Task: estimate the TASK result for orthorhombic YFeO3 (Pnma) (on the r2SCAN+U structure).
Answer: theoretical Eg 2.46 eV
As measured, it has a band gap of 2.6 eV.

Q: What does BLYP give for chalcopyrite copper gallium disulfide (remark: the highest of several in any direction)?
A: The LO phonon frequency at Γ is 340 cm^-1.

Q: What does PBEsol, at 300 K with vibrations, on the crystal relaxed again in that give for InVO4 (Cmcm)?
A: The V/N is 13.7 A^3/atom.
Measurements on it find a volume of 13.53 Å³/atom (diffraction).

Task: estimate the PBE0 result for Ce1 Cu2 Si2 (I4/mmm, No. 139).
Answer: formation enthalpy -0.68 eV per atom